{"compound": "rhombohedral MgPbZn4S6", "space_group": "R3m, #160", "method": "DFT (LDA)", "average electron effective mass [m_0]": 0.88}
{"compound": "MgCdSn2O6", "space_group": "R3", "system": "+5.4% shear strain between [11-20] and [0001]", "method": "DFT-PBE", "average electron effective mass [m_0]": 0.22}
{"compound": "beta-tridymite silicon dioxide", "space_group": "P63/mmc, #194", "system": "+1.2% [11-20] uniaxial strain", "method": "DFT-r2SCAN", "lattice constant c [Å]": 8.521, "D_calc [g/cm³]": 1.960, "⟨dNN⟩ [Å]": 1.604, "shortest O–X distance (X in the first shell) [Å]": 1.603, "longest O bond length in the first coordination shell [Å]": 1.607, "mean transverse strain ε_trans [%]": -0.398, "measured": "unstrained SiO2 (high tridymite (hexagonal), P63/mmc): a = 5.04, c = 8.25 Å (high-temperature form); unstrained SiO2 (high tridymite, P63/mmc): density = 2.2 g/cm³ (high-temperature form)"}
{"compound": "orthorhombic ordered Ba0.5Sr0.5Zr0.5Hf0.5O3", "space_group": "Pmmm, #47", "system": "P = 7.5 GPa", "method": "DFT (LDA)", "volume [Å³ per atom]": 13.3}
{"compound": "cubic LiYCu4", "space_group": "F-43m, #216", "system": "-0.75% [110] uniaxial strain", "method": "DFT-PBEsol", "volume [Å³ per atom]": 14.6}
{"compound": "cubic Sn4C3Ge", "space_group": "P-43m, #215", "method": "MACE-MPA-0 (machine-learned potential)", "volume [Å³ per atom]": 19.2}
{"compound": "orthorhombic MgCaF4", "space_group": "Cmmm, #65", "method": "SevenNet-l3i5 (machine-learned potential)", "volume [Å³ per atom]": 13.8}
{"compound": "BiAlO3", "space_group": "Pmm2", "system": "at 3 GPa", "method": "DFT-PBE", "volume [Å³ per atom]": 12.4}
{"compound": "monoclinic ordered Ga0.75Al0.25P0.5As0.5", "space_group": "Cm, #8", "system": "-0.75% [001] uniaxial strain", "method": "DFT-PBE", "remark": "doubtful", "εs": 13.5}
{"compound": "rhombohedral ordered In0.75Ga0.25Sb0.5As0.5", "space_group": "R3m, #160", "method": "SevenNet-l3i5 (machine-learned potential)", "C44 [GPa]": 14.96, "Poisson's ratio (Voigt–Reuss–Hill average)": 0.318, "HV (empirical estimate) [GPa]": 2.510, "polycrystalline P-wave velocity [km s⁻¹]": 3.423, "shear sound speed (polycrystalline) [km s⁻¹]": 1.768, "ΘD (elastic) [K]": 186.6}
{"compound": "hexagonal hafnium diboride", "space_group": "P6/mmm, #191", "system": "at the lattice parameters of TiB2", "method": "DFT-r2SCAN", "C33 [GPa]": 760.7, "C44 [GPa]": 429.2, "Poisson's ratio (Voigt–Reuss–Hill average)": 0.179, "polycrystalline P-wave velocity [km s⁻¹]": 8.467, "shear sound speed (polycrystalline) [km s⁻¹]": 5.296, "ΘD (elastic) [K]": 849.9, "measured": "unstrained HfB2 (P6/mmm): Poisson's ratio = 0.118, Debye temperature = 550 K"}
{"compound": "tetragonal CoCuAl2", "space_group": "P4/mmm, #123", "system": "+3% [001] uniaxial strain", "method": "LAK", "magnetic moment [Bohr magnetons per atom]": 0.15}
{"compound": "monoclinic IrPtNi2Si4", "space_group": "Pm, #6", "method": "PET-OMat-S (machine-learned potential)", "frequency of the lowest Γ-point optical mode (negative values denote imaginary frequencies) [cm⁻¹]": 89.75}
{"compound": "tetragonal Pb2CuN2", "space_group": "I4/mmm, #139", "method": "r2SCAN+rVV10", "remark": "doubtful", "density of electronic states g(E) within roughly 0.2 eV on either side of the Fermi level [states/eV per atom]": 0.303}
{"compound": "hexagonal indium(II) telluride", "space_group": "P63/mmc, #194", "system": "-0.8% [11-20] uniaxial strain", "method": "CHGNet 0.3.0+D3(BJ) (machine-learned potential)", "elastic strain energy [meV/atom]": 0.018, "σ_uniaxial (tensile > 0) [GPa]": -0.017}
{"compound": "orthorhombic CdTiO2Cl2", "space_group": "Pmm2, #25", "method": "MACE-MPA-0+D3(BJ) (machine-learned potential)", "volume [Å³ per atom]": 18.5}
{"compound": "WSSe", "space_group": "R3m", "method": "PBE+D3(BJ)", "volume [Å³ per atom]": 18.5}
{"compound": "hexagonal ordered Sn0.5Ge0.5", "space_group": "P63mc, #186", "method": "GFN1-xTB (tight binding)", "Hill shear modulus [GPa]": 23.17, "polycrystalline Young's modulus (Hill) [GPa]": 62.13, "relative energy E_rel (reference: P3m1 structure) [meV/atom]": -32.59, "Poisson's ratio (Voigt–Reuss–Hill average)": 0.341, "HV (empirical estimate) [GPa]": 3.499, "polycrystalline P-wave velocity [km s⁻¹]": 4.133}
{"compound": "rock-salt AlP", "space_group": "Fm-3m", "method": "optB88-vdW", "volume [Å³ per atom]": 16.5}
{"compound": "orthorhombic SrMnGe2O7", "space_group": "Cmcm, #63", "method": "DFT-r2SCAN", "calculated band gap on the k-point mesh, which may exceed the true gap (0 if below 0.1 eV) [eV]": 1.13}
{"compound": "monoclinic Au4InSn", "space_group": "C2, #5", "method": "DFT (LDA)", "calculated E_gap [eV]": 0.00}
{"compound": "ScAlN2", "space_group": "R-3m", "system": "+1% uniaxial strain along [11-20]", "method": "DFT-PBEsol", "remark": "doubtful", "average electron effective mass [m_0]": 0.35}
{"compound": "cubic MnNi2P", "space_group": "Fm-3m, #225", "method": "DFT-PBEsol", "D_calc [g/cm³]": 7.676, "⟨dNN⟩ [Å]": 2.426, "lattice parameter a [Å]": 5.603, "P-site bond length averaged over the 8 nearest neighbours [Å]": 2.426}
{"compound": "rhombohedral HfTaNb2N4", "space_group": "R-3m, #166", "method": "DFT-PBEsol", "volume [Å³ per atom]": 10.7}
{"compound": "cubic dimagnesium silicide", "space_group": "Fm-3m, #225", "method": "GW (G0W0 from PBE)", "calculated minimum direct energy gap [eV]": 2.460, "measured": "smallest direct gap = 2.27 eV (antifluorite, E0 transition at k = 0, tentative assignment, electroreflectance)"}
{"compound": "Sb4S3Te3", "system": "sheet, +1% biaxial strain in its plane", "method": "LAK", "remark": "doubtful", "VBM depth below vacuum [eV]": 6.11}
{"compound": "rhombohedral MnZnTe2", "space_group": "R3m, #160", "method": "DFT-PBEsol", "remark": "not the ground state", "formation energy from the elements [eV per atom]": -0.11}
{"compound": "trigonal Ga6PAs2Sb3", "space_group": "P3m1, #156", "method": "DFT-PBEsol", "frequency of the lowest Γ-point optical mode (negative values denote imaginary frequencies) [cm⁻¹]": 32.15}
{"compound": "YGaN2", "space_group": "R-3m", "system": "on the lattice of YInN2", "method": "DFT-PBEsol", "frequency of the lowest Γ-point optical mode (negative values denote imaginary frequencies) [cm⁻¹]": -71.80}
{"compound": "cubic Fe3Sn", "space_group": "Fm-3m, #225", "method": "WC", "volume [Å³ per atom]": 13.3, "measured": "Fe3Sn (P63/mmc): volume = 13.98 Å³/atom (diffraction)"}
{"compound": "trigonal Ge2ScGaS5", "space_group": "P3m1, #156", "method": "PBE0", "calculated minimum direct energy gap [eV]": 1.929}
{"compound": "orthorhombic CuIn2", "space_group": "Immm, #71", "method": "DFT-PBEsol", "formation energy from the elements [eV per atom]": 0.17}